First-principles data

r²SCAN run on Ba2La2O5 (#55) finished: B_0 = 70 GPa
PBEsol run on Y2BeO4 (#62) finished: B_0 = 115 GPa
r²SCAN run on Mn5SiB2 (I4/mcm) finished: B_0 = 164 GPa
r²SCAN run on Zr12Tl3Sn (Im-3m) finished: B_0 = 102 GPa
r²SCAN run on Sc2SeS2 (#70) finished: B_0 = 59 GPa
r²SCAN run on tin diselenide (#122) finished: B_0 = 14 GPa
r²SCAN run on Sc3Ir2Cu (P-3m1) finished: B_0 = 148 GPa
r²SCAN+rVV10 run on K3SbSe4 (R3c) finished: B_0 = 17 GPa
r²SCAN run on Ba5Nb3O13 (#176) finished: B_0 = 58 GPa
r²SCAN run on LaFe4Sb12 (#204) finished: B_0 = 73 GPa [lab value: bulk modulus = 88.9 GPa (polycrystal, experimental value quoted from Recknagel et al.)]
r²SCAN run on LaNiCuSn2 (P4/nmm) finished: B_0 = 94 GPa
r²SCAN+rVV10 run on ordered Ga0.75Al0.25P (#121) finished: B_0 = 91 GPa
r²SCAN run on ordered Mg0.8Hg0.2S (#36) finished: B_0 = 59 GPa
r²SCAN run on Fe6CoSi (#166) finished: B_0 = 183 GPa
r²SCAN run on ZnAlSbTe (#25) finished: B_0 = 51 GPa
r²SCAN run on Nb5Ga (Cmmm) finished: B_0 = 171 GPa
r²SCAN run on Zr4Ta2C5 (#12) finished: B_0 = 221 GPa
r²SCAN+U run on cobalt orthovanadate (#64) finished: B_0 = 132 GPa [lab value: bulk modulus = 122 GPa (powder, high-pressure X-ray diffraction to 9.3 GPa)]
r²SCAN run on HfTiB4 (P6/mmm) finished: B_0 = 257 GPa
r²SCAN run on NiRu3Al4 (#47) finished: B_0 = 209 GPa
r²SCAN+U run on Fe4O5 (#63) finished: B_0 = 189 GPa [lab value: bulk modulus = 185.7 GPa (high-pressure Fe4O5, X-ray diffraction under compression)]
r²SCAN+U run on CuNiV4O12 (#5) finished: B_0 = 73 GPa
r²SCAN run on La4N3H (#65) finished: B_0 = 101 GPa
r²SCAN+rVV10 run on Ta2Mo2O11 (#166) finished: B_0 = 55 GPa
r²SCAN run on In2GeS (#122) finished: B_0 = 52 GPa
r²SCAN run on KPt2In5 (#71) finished: B_0 = 53 GPa
r²SCAN run on Cu2TcBr6 (#148) finished: B_0 = 14 GPa
r²SCAN run on Sc6As3Se2 (C2/m) finished: B_0 = 77 GPa
r²SCAN run on Fe8Co2Ga (#12) finished: B_0 = 179 GPa
r²SCAN+rVV10 run on LaNb7O12 (#14) finished: B_0 = 187 GPa
r²SCAN+rVV10 run on LiAlGeTe4 (#82) finished: B_0 = 26 GPa
r²SCAN+rVV10 run on K2AuBi (#63) finished: B_0 = 19 GPa